BiTaSe₄ (space group C2/c, No. 15) was studied in PET-MAD-S 1.6 (machine-learned potential) (remark: doubtful: it relaxed to a cell whose proportions differ from the given one's by over 8%), where its formation energy equals -0.57 eV/atom.

Within PBE, WSe₃ (space group C2/m, No. 12) is found to have a volume of 24.0 Å³/atom.

Within r2SCAN, tetragonal BaTiO₃ (under uniaxial strain of -0.5% in the [100] direction) is found to have an electron effective mass of 0.67 m_e. Experiment gives unstrained BaTiO3 (P4mm) an electron mass of 6.5 m_e.

A nanosheet of WSSe (+4% uniaxial strain along the shortest lattice vector, other dimensions fixed) was studied in HSE06@PBE, where its computed band gap equals 1.78 eV.

Within PBEsol, YMn₃V₃Ge₆ (space group P6mm, No. 183) is found to have a formation energy of -0.43 eV/atom.

Within PBE+D3(BJ), SnO (space group Pmn2₁, No. 31) is found to have a volume of 18.5 Å³/atom. As measured, SnO (P4/nmm) has a volume of 17.46 Å³/atom (diffraction).

In₂GaAlO₆ (space group P6̄m2, No. 187) (external pressure of 4 GPa) was studied in SevenNet-l3i5 (machine-learned potential), where its volume equals 11.4 Å³/atom.

Ba₃HfTi₂O₉ (space group Pmm2, No. 25) was studied in r2SCAN, where its formation energy equals -3.55 eV/atom.

ZnAl₂SnO₆ (space group P3̄m1, No. 164) was studied in LDA (remark: doubtful: it includes the strain energy of another functional's geometry), where its formation energy equals -2.40 eV/atom.

Within HSE06@PBE, Al₂PAs (space group R3m, No. 160) (-1.2% equibiaxial strain in (0001)) is found to have a computed band gap of 1.94 eV.

Within PBEsol, LuNbO4 (space group P21) is found to have a density of 7.992 g/cm³, a mean distance to the nearest neighbour of 2.012 Å, a lattice constant a of 5.113 Å, a lattice constant b of 5.145 Å, a lattice constant c of 5.306 Å and a β of the conventional cell of 98.95 °.

Within r2SCAN, WMoN2 (space group Cc) (-3% biaxial strain in the (001) plane) (remark: doubtful) is found to have an energy relative to the unstrained cell of 32.25 meV/atom.

Within PET-OMAD-S+D3(BJ) (machine-learned potential), Ba₂ZrTiO₆ (space group Fm3̄m, No. 225) (external pressure of 6 GPa) is found to have an enthalpy relative to the Pmm2 structure of -20.89 meV/atom.

Within SevenNet-0 (machine-learned potential), K₂AgF₃ (space group P3̄m1, No. 164) is found to have an elastic constant C11 of 28.64 GPa, an elastic constant C12 of 46.29 GPa, an elastic constant C13 of 27.47 GPa, an elastic constant C33 of 44.96 GPa and an elastic constant C44 of -17.47 GPa.

Within PBE, Mg₂TiGeO₆ (space group R3, No. 146) (biaxially strained by +1.6% in the (0001) plane, cell otherwise fixed) is found to have a mean distance to the nearest neighbour of 1.937 Å, a shortest distance from Ge to its first shell of neighbours of 1.885 Å and a longest distance from Ge to its first shell of neighbours of 2.037 Å.

IrPtSi2 (space group Pmc21) (on the lattice of IrNiSi2) was studied in PBE, where its density of states within about 0.2 eV of the Fermi level equals 0.195 states/eV per atom.

Within r²SCAN+D3(BJ), YScAlN₃ (space group P3m1, No. 156) is found to have a hole mass (harmonic mean over directions) of 0.435 m_e, a shear modulus (Hill average) of 127.0 GPa, a Young's modulus (Hill average) of 317.0 GPa, an elastic constant C11 of 383.5 GPa and an elastic constant C12 of 138.7 GPa.

Within r2SCAN, PbTa₃C₂Ge₂ (space group Cmm2, No. 35) is found to have a computed band gap of 0.00 eV.

Sr₂Pd₂In (space group C2/c, No. 15) (+3% equibiaxial strain in (100)) was studied in SevenNet-0 (machine-learned potential), where its volume equals 27.0 Å³/atom. Measurements on unstrained Sr2Pd2In (C2/c) find a volume of 25.54 Å³/atom (diffraction).

BaPbTi₂O₆ (space group Amm2, No. 38) (+1.5% equibiaxial strain in (001)) was studied in HSE03, where its computed band gap equals 3.32 eV.

WMo₃N₄ (space group P6̄m2, No. 187) (shear strain of +2.4% between the [112̄0] and [11̄00] directions) was studied in revPBE, where its computed band gap equals 0.00 eV.

Within PBE, Pt₅Pd₂NiSi₈ (space group Pm, No. 6) (under uniaxial strain of -1.2% in the [010] direction) is found to have a density of states within about 0.4 eV of the Fermi level of 0.285 states/eV per atom, an energy relative to the unstrained cell of 0.939 meV/atom and a uniaxial stress, positive in tension of -1.605 GPa.

Nb₂IrCo (space group P4/mmm, No. 123) was studied in vdW-DF-cx (remark: doubtful: it includes the strain energy of another functional's geometry), where its formation energy equals -0.30 eV/atom.

MnBiTe3 (space group C2/m) was studied in HSE06, where its computed band gap equals 0.00 eV.